Computed values

* layered hexagonal AlN, relaxed from P63/mmc: PBEsol G_VRH 122.8 GPa, aggregate Young's modulus Y (VRH) 309.3 GPa, E − EZB 68.83 meV atom⁻¹, Poisson's ratio (Voigt–Reuss–Hill average) 0.259, polycrystalline longitudinal elastic wave velocity vl 10.41 km s⁻¹ [expt.: AlN (P63mc): shear modulus = 137 GPa (ceramic, 298 K, hot-pressed), Young's modulus = 340 GPa, Poisson's ratio = 0.234 (polycrystal, ultrasonic), longitudinal speed of sound = 10.4 km/s]
* Al4GaAs5 [#160]: PET-OMat-S+D3(BJ) (machine-learned potential) G_VRH 40.03 GPa, aggregate Young's modulus Y (VRH) 101.3 GPa
* IrNiGeSi [Pmn21]: PET-OMat-S (machine-learned potential) G_VRH 70.03 GPa, aggregate Young's modulus Y (VRH) 184.1 GPa
* Bi2YLuO6 [P3m1]: SevenNet-l3i5 (machine-learned potential) G_VRH 33.09 GPa, aggregate Young's modulus Y (VRH) 91.19 GPa, elastic stiffness c11 186.8 GPa, elastic stiffness c12 122.4 GPa, elastic stiffness c13 89.30 GPa, elastic stiffness c33 159.1 GPa
* Sc3InO6 [#8]: SevenNet-0 (machine-learned potential) G_VRH 48.25 GPa, aggregate Young's modulus Y (VRH) 129.6 GPa, Poisson's ratio (Voigt–Reuss–Hill average) 0.343, polycrystalline longitudinal elastic wave velocity vl 6.680 km s⁻¹, vt (polycrystal) 3.265 km s⁻¹, θD from elastic constants 468.2 K
* zinc-blende SiGe [F-43m]: PBEsol G_VRH 57.49 GPa, aggregate Young's modulus Y (VRH) 139.4 GPa, elastic stiffness c11 138.0 GPa, elastic stiffness c12 52.15 GPa, elastic stiffness c44 69.90 GPa
* Zn5S4Se [#160]: PET-OMat-S (machine-learned potential) G_VRH 32.53 GPa, aggregate Young's modulus Y (VRH) 83.91 GPa, elastic stiffness c11 113.1 GPa, elastic stiffness c12 48.52 GPa, elastic stiffness c13 36.64 GPa, elastic stiffness c33 129.0 GPa
* Al8In2P5Sb5 [#8]: PET-OMAD-S (machine-learned potential) G_VRH 29.43 GPa, aggregate Young's modulus Y (VRH) 76.02 GPa, Poisson's ratio (Voigt–Reuss–Hill average) 0.291, empirical Vickers hardness estimate 4.445 GPa, polycrystalline longitudinal elastic wave velocity vl 5.014 km s⁻¹, vt (polycrystal) 2.720 km s⁻¹
* MoWTe4 [#187]: LDA G_VRH 38.70 GPa, aggregate Young's modulus Y (VRH) 90.65 GPa, elastic stiffness c11 147.0 GPa, elastic stiffness c12 30.49 GPa, elastic stiffness c13 14.29 GPa
* ZnLi3 [#225]: PET-OMat-S (machine-learned potential) G_VRH 7.75 GPa, aggregate Young's modulus Y (VRH) 20.84 GPa, elastic stiffness c11 25.13 GPa, elastic stiffness c12 21.02 GPa, elastic stiffness c44 17.20 GPa, Poisson's ratio (Voigt–Reuss–Hill average) 0.345
* Hg5Zn3S4Se4 [Cm]: Stillinger-Weber (force field) G_VRH 25.60 GPa, aggregate Young's modulus Y (VRH) 68.30 GPa, Poisson's ratio (Voigt–Reuss–Hill average) 0.334, polycrystalline longitudinal elastic wave velocity vl 3.839 km s⁻¹, vt (polycrystal) 1.917 km s⁻¹, θD from elastic constants 220.5 K
* WTaC [#156]: PET-OMat-S (machine-learned potential) G_VRH 126.4 GPa, aggregate Young's modulus Y (VRH) 327.9 GPa, elastic stiffness c11 446.9 GPa, elastic stiffness c12 144.9 GPa, elastic stiffness c13 196.0 GPa, elastic stiffness c33 460.9 GPa
* WO2 [#160]: rev-vdW-DF2 G_VRH 62.88 GPa, aggregate Young's modulus Y (VRH) 158.2 GPa, elastic stiffness c11 528.0 GPa, elastic stiffness c12 174.7 GPa, elastic stiffness c13 13.04 GPa
* BiSbSe2Te [#160]: r2SCAN+D3(BJ) G_VRH 21.07 GPa, aggregate Young's modulus Y (VRH) 52.34 GPa, elastic stiffness c11 85.16 GPa, elastic stiffness c12 22.48 GPa, elastic stiffness c13 19.52 GPa
* CoPdSi [#6]: SevenNet-0 (machine-learned potential) G_VRH 42.67 GPa, aggregate Young's modulus Y (VRH) 119.0 GPa, Poisson's ratio (Voigt–Reuss–Hill average) 0.395, polycrystalline longitudinal elastic wave velocity vl 5.408 km s⁻¹, vt (polycrystal) 2.256 km s⁻¹, θD from elastic constants 325.1 K
* PbCdSeTe [R3m]: PBEsol G_VRH 21.92 GPa, aggregate Young's modulus Y (VRH) 58.13 GPa, elastic stiffness c11 84.25 GPa, elastic stiffness c12 40.30 GPa, elastic stiffness c13 44.11 GPa, elastic stiffness c33 75.91 GPa
* CuAsTe2 [#115]: PET-OMat-S (machine-learned potential) G_VRH 6.45 GPa, aggregate Young's modulus Y (VRH) 18.28 GPa, elastic stiffness c11 79.42 GPa, elastic stiffness c12 58.98 GPa, elastic stiffness c13 28.41 GPa, elastic stiffness c33 26.75 GPa
* HfTeO4 [#65]: PBE G_VRH 73.36 GPa, aggregate Young's modulus Y (VRH) 192.8 GPa, Poisson's ratio (Voigt–Reuss–Hill average) 0.314, polycrystalline longitudinal elastic wave velocity vl 6.010 km s⁻¹, vt (polycrystal) 3.131 km s⁻¹
* Nb3ZrC2N2 [#6]: MACE-MPA-0 (machine-learned potential) G_VRH 87.36 GPa, aggregate Young's modulus Y (VRH) 238.2 GPa, Poisson's ratio (Voigt–Reuss–Hill average) 0.363, polycrystalline longitudinal elastic wave velocity vl 7.372 km s⁻¹, vt (polycrystal) 3.415 km s⁻¹, θD from elastic constants 504.5 K
* CdCl2-type NiCl2 [#166]: LDA G_VRH 18.43 GPa, aggregate Young's modulus Y (VRH) 47.92 GPa, elastic stiffness c11 115.9 GPa, elastic stiffness c12 38.72 GPa, elastic stiffness c13 17.58 GPa, elastic stiffness c33 39.19 GPa
* GaInAsBi [#160]: PET-MAD-S 1.6 (machine-learned potential) G_VRH 25.89 GPa, aggregate Young's modulus Y (VRH) 65.64 GPa, elastic stiffness c11 86.81 GPa, elastic stiffness c12 30.82 GPa, elastic stiffness c13 23.81 GPa, elastic stiffness c33 93.80 GPa
* Nb2Hf2ZrN5 [#160]: PET-OMAD-S (machine-learned potential) G_VRH 140.4 GPa, aggregate Young's modulus Y (VRH) 357.6 GPa, elastic stiffness c11 436.2 GPa, elastic stiffness c12 145.0 GPa, elastic stiffness c13 204.3 GPa, elastic stiffness c33 388.6 GPa
* S2SiO6 [#14]: SevenNet-l3i5 (machine-learned potential) G_VRH 31.28 GPa, aggregate Young's modulus Y (VRH) 73.63 GPa, Poisson's ratio (Voigt–Reuss–Hill average) 0.177, polycrystalline longitudinal elastic wave velocity vl 5.468 km s⁻¹, vt (polycrystal) 3.426 km s⁻¹, θD from elastic constants 477.4 K
* MoW3Nb4 [#6]: PET-MAD-S 1.6 (machine-learned potential) G_VRH 63.43 GPa, aggregate Young's modulus Y (VRH) 168.5 GPa, Poisson's ratio (Voigt–Reuss–Hill average) 0.328, polycrystalline longitudinal elastic wave velocity vl 4.458 km s⁻¹, vt (polycrystal) 2.254 km s⁻¹, θD from elastic constants 292.9 K
* NiCu2Al3 [P4/mmm]: PET-OMat-S (machine-learned potential) G_VRH 41.37 GPa, aggregate Young's modulus Y (VRH) 112.4 GPa, elastic stiffness c11 148.3 GPa, elastic stiffness c12 125.2 GPa, elastic stiffness c13 123.0 GPa, elastic stiffness c33 151.9 GPa
* FeMnMg2O6 [#123]: PET-OMat-S (machine-learned potential) G_VRH 68.04 GPa, aggregate Young's modulus Y (VRH) 177.5 GPa, elastic stiffness c11 239.9 GPa, elastic stiffness c12 114.9 GPa, elastic stiffness c13 90.74 GPa, elastic stiffness c33 287.8 GPa
* vacancy-ordered double perovskite Cs2TeCl6: PBEsol G_VRH 6.38 GPa, aggregate Young's modulus Y (VRH) 16.15 GPa, elastic stiffness c11 18.23 GPa, elastic stiffness c12 8.10 GPa, elastic stiffness c44 7.44 GPa
* Zr5SiN8 [#166]: PET-OMat-S (machine-learned potential) G_VRH 76.62 GPa, aggregate Young's modulus Y (VRH) 203.1 GPa, elastic stiffness c11 353.6 GPa, elastic stiffness c12 135.7 GPa, elastic stiffness c13 114.2 GPa, elastic stiffness c33 312.4 GPa
* Pd2GeSi [#6]: PET-OMat-S (machine-learned potential) G_VRH 40.60 GPa, aggregate Young's modulus Y (VRH) 110.2 GPa
* Ga2InScO6 [#8]: MACE-MPA-0 (machine-learned potential) G_VRH 33.52 GPa, aggregate Young's modulus Y (VRH) 92.09 GPa, Poisson's ratio (Voigt–Reuss–Hill average) 0.374, polycrystalline longitudinal elastic wave velocity vl 5.615 km s⁻¹, vt (polycrystal) 2.521 km s⁻¹, θD from elastic constants 365.3 K
* Hg6S5Se [P-4m2]: PBEsol (remark: doubtful) G_VRH 14.38 GPa, aggregate Young's modulus Y (VRH) 39.89 GPa, elastic stiffness c11 84.70 GPa, elastic stiffness c12 38.30 GPa, elastic stiffness c13 53.43 GPa, elastic stiffness c33 68.61 GPa
* MgGeN2 [#156]: PET-OMAD-S (machine-learned potential) G_VRH 63.09 GPa, aggregate Young's modulus Y (VRH) 164.0 GPa, elastic stiffness c11 233.3 GPa, elastic stiffness c12 110.1 GPa, elastic stiffness c13 59.52 GPa, elastic stiffness c33 302.7 GPa